Simulation summary

HSE03 predicts that La2LuScO6 (No. 6) (on the lattice of La2LuYO6) has a calculated band gap E_g of 5.10 eV.
PBE gives Li4AgAlSn2 (C2/m) a calculated band gap E_g of 0.00 eV.
LDA predicts that Mg6Zn2Te7Se (Imm2) (-2.25% biaxial strain in the (001) plane) has a calculated band gap E_g of 0.38 eV.
LDA predicts that Pb3CdSeTe3 (No. 47) (-1.2% uniaxial strain along [010]) has a V/N of 29.1 Å³ per atom.
PBEsol gives CdZn2S2Se (No. 156) a calculated band gap E_g of 1.24 eV.
PBE0@PBE gives c-zirconium dioxide a calculated minimum direct energy gap of 6.511 eV. In the lab, ZrO2 (monoclinic, P21/c) shows a smallest direct gap of 5.3 eV (electron energy loss spectroscopy).
PET-MAD-S 1.6 (machine-learned potential) predicts that indium antimonide-I (+1% uniaxial strain along [111], other dimensions held) has a strain energy of 0.963 meV/atom and an axial stress under uniaxial loading (tensile positive) of 0.842 GPa.
PBE0 predicts that wurtzite zinc selenide (No. 186) has a calculated band gap E_g of 2.70 eV. When it is measured, the band gap is 2.8 eV (wurtzite).
PBE predicts that thortveitite-type Mg2As2O7 (C2/m) (-2% uniaxial strain along [100]) has a maximum first-shell As–neighbour separation r_max of 1.738 Å and a mean lateral strain ε_lat of 0.597 %.
LDA gives CaMnO2 (No. 141) a V/N of 11.5 Å³ per atom.
HSE06 predicts that ordered InP0.75Sb0.25 (No. 38) (remark: doubtful: the step to a band edge, which was taken from another method's bands, may not hold here) has a calculated band gap E_g of 0.00 eV.
HSE06 gives La2NiZnO6 (No. 148) a calculated minimum direct energy gap of 2.514 eV.